Calculated properties

[HSE] SrCuMnGe₂ (No. 119), +3% [001] uniaxial strain: net magnetic moment μ = 0.85 μ_B/atom
[DFT-LDA] Ti₂CoAl₅ (No. 123) (remark: doubtful: the smearing may have much effect on the result): net magnetic moment μ = 0.00 μ_B/atom
[HSE] Fe₃Ir₂PdNi₆ (No. 25), under biaxial strain of +1.2% in the (001) plane: net magnetic moment μ = 1.38 μ_B/atom
[GGA-PBEsol] ScCo₂Ga (No. 63): net magnetic moment μ = 0.25 μ_B/atom [observed: ScCo2Ga (Fm-3m): saturation moment per atom = 0.125 μB (at 4.2 or 5 K)]
[optB88-vdW] Mn₃Pt₂PdNi₂ (No. 47): net magnetic moment μ = 1.58 μ_B/atom
[MS-PBEl] YTa₄Mn₅ (No. 123): net magnetic moment μ = 0.00 μ_B/atom
[DFT-LDA] BeFe₂Si (No. 123): net magnetic moment μ = 0.21 μ_B/atom
[LDA (VWN)] Fe₄ZnGa (No. 12), spin-parallel state: net magnetic moment μ = 1.43 μ_B/atom
[optB88-vdW] CuCr₂S₄ (No. 141), under biaxial strain of +1% in the (001) plane: net magnetic moment μ = 0.72 μ_B/atom [observed: unstrained CuCr2S4 (normal spinel, Fd-3m): saturation moment per atom = 0.654 μB]
[GGA-PBEsol] Cu₂Zn₂F₇ (No. 12), in the unit cell of Ag₂Zn₂F₇: net magnetic moment μ = 0.09 μ_B/atom
[HSE] Y₂MnNi₄As₃ (No. 115): net magnetic moment μ = 0.46 μ_B/atom
[GGA-PBEsol] MoCuO₄ (No. 65): net magnetic moment μ = 0.05 μ_B/atom
[rev-vdW-DF2] FeGe₂F₆ (No. 2): net magnetic moment μ = 0.44 μ_B/atom
[HSE] SrBiFeNbO₆ (No. 146), under biaxial strain of -0.75% in the (0001) plane: net magnetic moment μ = 0.40 μ_B/atom
[r²SCAN+rVV10] MnCoZn₂ (No. 139), pressure: 3 GPa: net magnetic moment μ = 1.23 μ_B/atom
[mBEEF] NaLiCoS₂ (No. 8): net magnetic moment μ = 0.00 μ_B/atom
[AM05+U+SOC] UPSe (No. 129): net magnetic moment μ = 0.50 μ_B/atom [observed: UPSe (I4/mmm): saturation moment per atom = 0.3433 μB (5 K, spontaneous moment from easy-axis magnetisation)]
[r²SCAN] URh₂Si₂ (No. 69), under biaxial strain of +0.75% in the (110) plane: net magnetic moment μ = 0.00 μ_B/atom
[r²SCAN] Na₆CrFeSi₂C₂O₁₄ (No. 6), shear strain of +2.25% between the [010] and [100] directions (remark: not the ground state): net magnetic moment μ = 0.31 μ_B/atom
[r²SCAN] Mn₆C₂O (No. 136): net magnetic moment μ = 1.99 μ_B/atom
[WC] FeGaAl (No. 47): net magnetic moment μ = 0.00 μ_B/atom
[r²SCAN] FeCo₉Pd₂ (No. 156), in the unit cell of FeCo₉Ni₂: net magnetic moment μ = 1.57 μ_B/atom
[GGA-PBEsol] GdInS2 (R-3m): net magnetic moment μ = 1.75 μ_B/atom
[GGA-PBEsol] ZrCo₅ (No. 216): net magnetic moment μ = 1.08 μ_B/atom